Calculated properties

Compound	Space group	Case	Method	Result	observed
rhombohedral Cu₂NiSn	R3m	under an applied pressure of 5 GPa	DFT-PBEsol	volume 12.9 Å³ per atom	Cu2NiSn (Fm-3m) at ambient pressure: volume 13.26 Å³/atom (diffraction)
rhombohedral MgBiF₆	R3̄m	under an applied pressure of 8 GPa	DFT (LDA)	theoretical band gap 0.00 eV	-
RuCuCo	Pmm2	-	PET-OMat-S (machine-learned potential)	volume 12.3 Å³ per atom	-
Pd5PbAs	P4/mmm	-	DFT-PBEsol	density of states within about 0.2 eV of the Fermi level 0.449 states/eV per atom	-